Calculated properties

Experiment gives unstrained ZnO (P63mc) a hole mass of 0.59 m_e (overall value).
Task: estimate the r2SCAN result for wurtzite ZnO (P63mc) (+1.2% biaxial strain in the (0001) plane).
Answer: hole mass (harmonic mean over directions) 0.552 m_e

Measurements on GaSb (sphalerite, F-43m) at ambient pressure find a hole mass of 0.39 m_e.
Q: What does LDA give for GaSb-I (at 4 GPa)?
A: The hole mass (harmonic mean over directions) is 0.075 m_e.

Q: What does PBEsol give for MgZn$_2$Se$_3$ (I$\bar{4}$m2, no. 119)?
A: The hole mass (harmonic mean over directions) is 0.301 m_e, the shear modulus (Hill average) is 22.62 GPa, the Young's modulus (Hill average) is 60.12 GPa, the elastic constant C11 is 96.67 GPa and the elastic constant C12 is 29.05 GPa.

Experiment gives GeTe (R3m) a hole mass of 0.3 m_e (2e+20 carriers per cm³, density-of-states).
Task: estimate the r2SCAN result for alpha-GeTe (R3m) (+1.6% biaxial strain in the (0001) plane, other dimensions held).
Answer: hole mass (harmonic mean over directions) 0.228 m_e, energy relative to the unstrained cell 4.472 meV/atom and mean in-plane stress, positive in tension 1.690 GPa

Task: estimate the LDA result for Al$_3$SbAs$_2$ (I$\bar{4}$m2, no. 119).
Answer: hole mass (harmonic mean over directions) 0.212 m_e, shear modulus (Hill average) 36.95 GPa, Young's modulus (Hill average) 93.80 GPa, elastic constant C11 125.1 GPa and elastic constant C12 28.00 GPa

Q: What does PBEsol give for B$_2$PSb (P$\bar{4}$m2, no. 115) (at 8 GPa)?
A: The hole mass (harmonic mean over directions) is 0.238 m_e.

Task: estimate the revTPSS result for NaCl-type NaBr.
Answer: hole mass (harmonic mean over directions) 1.038 m_e

Experimentally, unstrained ZnS (P63mc) has a hole mass of 1.4 m_e (along c, top), a shear modulus of 33.3 GPa (single crystal) and a Young's modulus of 87.3 GPa (single crystal).
Task: estimate the PBEsol result for wurtzite ZnS (P6$_3$mc, no. 186) (biaxial ε$_∥$ = -3%, (11$\bar{2}$0) plane).
Answer: hole mass (harmonic mean over directions) 0.448 m_e, shear modulus (Hill average) 32.37 GPa, Young's modulus (Hill average) 86.75 GPa, energy relative to the unstrained cell 16.18 meV/atom and mean in-plane stress, positive in tension -4.049 GPa

Q: What does PBE+D3 give for rocksalt NaF (Fm$\bar{3}$m, no. 225) (-3% [110] uniaxial strain, lateral dimensions fixed)?
A: The hole mass (harmonic mean over directions) is 2.331 m_e, the energy relative to the unstrained cell is 3.123 meV/atom and the uniaxial stress, positive in tension is -2.726 GPa.

Q: What does LDA give for LiYS$_2$ (R$\bar{3}$m, no. 166) (fixed LiYSe$_2$ cell)?
A: The hole mass (harmonic mean over directions) is 0.855 m_e.

Q: What does r2SCAN give for ScGaN$_2$ (P3m1, no. 156) (biaxial ε$_∥$ = -2%, (0001) plane) (remark: doubtful)?
A: The hole mass (harmonic mean over directions) is 0.959 m_e.

Q: What does mBJ give for anti-CdCl2-type Cs$_2$O (at 1.5 GPa)?
A: The hole mass (harmonic mean over directions) is 1.868 m_e.

Task: estimate the PBEsol result for NaLi$_7$Se$_4$ (P$\bar{4}$3m, no. 215).
Answer: hole mass (harmonic mean over directions) 0.615 m_e, shear modulus (Hill average) 22.27 GPa, Young's modulus (Hill average) 54.84 GPa, highest zone-centre vibration of the computed cell 434.6 cm⁻¹, energy of mixing from Li2Se and Na2Se in the Fm-3m structure 23.63 meV/atom and Poisson's ratio (Hill average) 0.231

Task: estimate the PBEsol result for CaC$_2$-I (I4/mmm, no. 139).
Answer: hole mass (harmonic mean over directions) 2.448 m_e, elastic constant C11 103.8 GPa, elastic constant C12 31.75 GPa, elastic constant C13 17.07 GPa and elastic constant C33 246.5 GPa

As measured, ZnTe (F-43m) has a Young's modulus of 61 GPa (literature aggregate value). As measured, unstrained ZnTe (F-43m) has a shear modulus of 23 GPa (polycrystal, 298 K) and a Poisson's ratio of 0.3 (isotropic average of measured elastic constants). As measured, unstrained ZnTe (zincblende, F-43m) has a hole mass of 0.65 m_e (300 K).
Q: What does PBEsol give for ZnTe (F-43m) (-2.4% biaxial strain in the (001) plane)?
A: The hole mass (harmonic mean over directions) is 0.185 m_e, the shear modulus (Hill average) is 23.94 GPa, the Young's modulus (Hill average) is 63.05 GPa, the energy relative to the unstrained cell is 8.290 meV/atom and the Poisson's ratio (Hill average) is 0.317.

Q: What does WC give for zincblende BP (biaxial ε$_∥$ = -1.5%, (111) plane)?
A: The hole mass (harmonic mean over directions) is 0.288 m_e.

Task: estimate the MS2 result for HfNiGe (F$\bar{4}$3m, no. 216).
Answer: hole mass (harmonic mean over directions) 0.531 m_e

Q: What does PBEsol give for SiGe (P$\bar{6}$m2, no. 187) (biaxial ε$_∥$ = +1.2%, (0001) plane) (remark: doubtful: the gap is so narrow that the bands may be inverted)?
A: The hole mass (harmonic mean over directions) is 0.159 m_e.

Task: estimate the LDA result for NaNO$_2$ (Imm2, no. 44) (biaxially strained by +1% in the (010) plane, cell otherwise fixed) (remark: doubtful).
Answer: hole mass (harmonic mean over directions) 8.297 m_e

Task: estimate the MS2 result for cubic BaF$_2$ (Fm$\bar{3}$m, no. 225) (-1.5% uniaxial strain parallel to [110]) (remark: doubtful).
Answer: hole mass (harmonic mean over directions) 3.684 m_e

Q: What does LDA give for half-Heusler TiNiSi (+2.4% [001] uniaxial strain, lateral dimensions fixed)?
A: The hole mass (harmonic mean over directions) is 1.115 m_e and the energy relative to the unstrained cell is 6.821 meV/atom.

Q: What does PBEsol give for rhombohedral perovskite KNbO$_3$ (biaxial ε$_∥$ = -0.75%, (0001) plane) (remark: doubtful)?
A: The hole mass (harmonic mean over directions) is 1.461 m_e.

Q: What does PBEsol give for Al3PAs2 (P3m1)?
A: The hole mass (harmonic mean over directions) is 0.268 m_e, the shear modulus (Hill average) is 41.46 GPa, the Young's modulus (Hill average) is 105.4 GPa, the elastic constant C11 is 140.3 GPa and the elastic constant C12 is 49.51 GPa.

Experimentally, GaP (F-43m) has a hole mass of 0.67 m_e (sphalerite).
Q: What does PBE give for zinc-blende GaP (F-43m)?
A: The hole mass (harmonic mean over directions) is 0.190 m_e.